Calculated properties

Task: estimate the r2SCAN result for YAcO₂S (P4mm, no. 99).
Answer: formation enthalpy -3.42 eV/atom

Task: estimate the r2SCAN+rVV10 shifted to the HSE06 gap result for C₁₄H₈N₂ (P2₁/c, no. 14).
Answer: index of refraction at 589 nm along a principal axis tilted 34° from a 1.56, refractive index at 29° from [001] at a wavelength of 589 nm 2.06 and refractive index along the b axis at 589 nm 2.55

Q: What does r2SCAN shifted to the HSE06 gap give for Nd2H2SeS (P-3m1)?
A: The no(589 nm) is 2.89 and the refractive index for 589 nm light polarised parallel to the c-axis is 2.75.

Q: What does HSE06 give for RbTbSe₂ (R3̄m, no. 166) (remark: 4f levels left out)?
A: The theoretical energy band gap is 2.69 eV.

Q: What does r2SCAN+rVV10 give for C₂H₆NO₄RbS₂ (P2₁/c, no. 14)?
A: The mean atomic volume is 11.8 A^3/atom.
When it is measured, the volume is 12.09 Å³/atom (diffraction).

Q: What does r2SCAN+rVV10 give for Cs₆ScS₄ (P6₃mc, no. 186)?
A: The mean atomic volume is 39.2 A^3/atom.

Q: What does r2SCAN+rVV10 give for ordered Mg₀.₅Cd₀.₅Se (P3m1, no. 156)?
A: The in-plane (ab) hole effective mass is 1.8 mₑ and the c-axis hole effective mass is 1.7 mₑ.

Task: estimate the r2SCAN+rVV10 result for C₁₄H₁₈MgO (C2/c, no. 15).
Answer: energy offset between the first and second valence bands 0.00 eV

Task: estimate the r2SCAN result for Pb₂TiO₄ (Pnma, no. 62).
Answer: energy offset between the first and second valence bands 0.00 eV

Task: estimate the r2SCAN result for Rh3SnB (P4/mbm).
Answer: g(EF) 0.17 per eV per atom

Q: What does r2SCAN+U give for Sr₂YWO₆ (C2/m, no. 12)?
A: The TN is 24 K, the mean-field estimate of the ordering temperature is 57 K, the TCW is -58 K, the magnon energy bandwidth is 30 meV, the largest spin-wave velocity is 21 km s⁻¹ and the magnon velocity (minimum) is 1.2 km s⁻¹.

Task: estimate the r2SCAN+rVV10 result for K2NaSb (P63/mmc).
Answer: theoretical minimum vertical band gap in the presence of SOC 0.70 eV

Q: What does r2SCAN+rVV10 give for La₃YO (Pm3̄m, no. 221)?
A: The ε2 at 3 eV excluding the intraband (Drude) term is 8.4 and the ε2 at 5 eV excluding the intraband (Drude) term is 3.2.

Q: What does r2SCAN give for CrB-type ScSi (Cmcm)?
A: The real part of the dielectric function at 633 nm is 6.4 and the imaginary part of the dielectric function at 633 nm is 13.

Task: estimate the r2SCAN result for Ce₂Ni₅B₄ (C2/m, no. 12).
Answer: shear modulus 68.2 GPa, Young's modulus E 177 GPa, Poisson's ratio 0.30, crystal density 7.64 g/cc, bulk modulus of elasticity 142 GPa and universal anisotropy index (5G_V/GR + KV/KR − 6) 0.99

Task: estimate the r2SCAN+rVV10 result for NaTl₂ScCl₆ (P2₁/c, no. 14).
Answer: conduction-band effective mass 4.50 mₑ

Task: estimate the r2SCAN result for Mo₃Cr (Cmmm, no. 65).
Answer: CIELAB lightness 81, CIELAB a* 1, b* (CIELAB color) 0.00 and C* (CIELAB color) 1

Q: What does r2SCAN give for Sc₃CoAl (C2/m, no. 12)?
A: The shear modulus is 34.8 GPa, the Young's modulus E is 90.2 GPa, the Poisson's ratio is 0.29, the crystal density is 3.84 g/cc, the bulk modulus of elasticity is 71.9 GPa and the universal anisotropy index (5G_V/GR + KV/KR − 6) is 1.8.

Task: estimate the r2SCAN result for FeNi₂Rh (P4/mmm, no. 123).
Answer: Fe atomic magnetic moment μ(Fe) 3.27 μ_B, Ni atomic magnetic moment μ(Ni) 0.88 μ_B and Rh atomic magnetic moment μ(Rh) 0.78 μ_B

Q: What does r2SCAN+U give for Rb₂LiPuBr₆ (P2₁/c, no. 14)?
A: The Pu atomic magnetic moment μ(Pu) is 4.80 μ_B.

Task: estimate the r2SCAN+rVV10 result for Ba₃SrCa₂Te₆ (C2/m, no. 12).
Answer: mean Bader basin volume V_Bader of Ba 29.0 Å3, mean Bader basin volume V_Bader of Sr 20.5 Å3, mean Bader basin volume V_Bader of Ca 15.6 Å3 and mean Bader basin volume V_Bader of Te 53.3 Å3

Task: estimate the r2SCAN result for Cr₄RuIr₃ (I4/mmm, no. 139).
Answer: Cr–Ir nearest-neighbor distance 2.66 Å and Cr–Ru nearest-neighbor distance 2.66 Å

Task: estimate the r2SCAN+rVV10 result for K2SrThTe4 (P2/m).
Answer: ⟨q_Bader⟩(K) 0.80 e, ⟨q_Bader⟩(Sr) 1.47 e, ⟨q_Bader⟩(Th) 2.09 e and ⟨q_Bader⟩(Te) -1.29 e

Q: What does r2SCAN give for BaCaCu₂P₂ (P3̄m1, no. 164)?
A: The Ba 5d PDOS at EF (states/eV/Ba atom) is 0.47, the Ca 3d PDOS at EF (states/eV/Ca atom) is 0.048, the Cu 3d PDOS at EF (states/eV/Cu atom) is 0.050 and the P 3p PDOS at EF (states/eV/P atom) is 0.098.

Task: estimate the r2SCAN result for Sc₃Au₂Zn (P3̄m1, no. 164).
Answer: plasma frequency 3.58 eV, √⟨v_F²⟩ 3.87 ×10⁵ m/s, product of resistivity and mean free path 15.8 ×10⁻¹⁶ Ω m², lowest plasma frequency ωp 2.99 eV, max. plasma freq. 3.85 eV and figure of merit ρλ along the optimal transport axis 14.2 ×10⁻¹⁶ Ω m²

Task: estimate the r2SCAN result for SrAu₅Ge₂ (Immm, no. 71).
Answer: worst-axis resistivity scaling figure of merit ρ0 × λ 20.0 ×10⁻¹⁶ Ω m²

Q: What does r2SCAN give for ZrPd₆Pt (P4/mmm, no. 123)?
A: The C11 is 311 GPa, the C12 is 99.5 GPa, the C13 is 168 GPa, the C33 is 246 GPa, the C44 is 86.9 GPa and the C66 is 34.9 GPa.

Task: estimate the r2SCAN+rVV10 result for GeO (Pmn2₁, no. 31).
Answer: C44 22.4 GPa, C55 56.1 GPa and C66 10.4 GPa

Q: What does r2SCAN give for MnNiIr₆ (P4/mmm, no. 123)?
A: The manganese 3d occupation number per atom is 5.6, the EF-referenced center of mass of the occupied Mn 3d partial DOS is -3.13 eV, the nickel 3d occupation number per atom is 8.7, the EF-referenced center of mass of the occupied Ni 3d partial DOS is -2.61 eV, the iridium 5d occupation number per atom is 7.9 and the EF-referenced center of mass of the occupied Ir 5d partial DOS is -3.70 eV.

Task: estimate the r2SCAN result for Li₄Rh₂TlIn (P4̄m2, no. 115).
Answer: unscreened free-carrier plasma energy ħω_p 5.91 eV, minimum principal-axis bare plasma energy ħω_p,min 5.84 eV, lowest plasmon energy 11.73 eV, −ε1/ε2 at 633 nm 0.88, solar absorptance αs (opaque) 30 % and luminous transmittance of a 10 nm thick film 37 %

Q: What does r2SCAN give for AgAu₆Ge (P4/mmm, no. 123)?
A: The silver 4d occupation number per atom is 9.9, the EF-referenced center of mass of the occupied Ag 4d partial DOS is -4.55 eV, the gold 5d occupation number per atom is 9.7, the EF-referenced center of mass of the occupied Au 5d partial DOS is -4.36 eV, the germanium 4s occupation number per atom is 1.8 and the EF-referenced center of mass of the occupied Ge 4s partial DOS is -7.94 eV.

Task: estimate the r2SCAN shifted to the HSE06 gap result for NaLa(SO4)2·H2O (P3121).
Answer: no(589 nm) 1.57 and refractive index for 589 nm light polarised parallel to the c-axis 1.60
In experiments on NaLa(SO4)2·H2O (P3121), the refractive index is 1.564 (single crystal, at 589 nm, in the basal plane) and the refractive index is 1.586 (single crystal, at 589 nm, along c).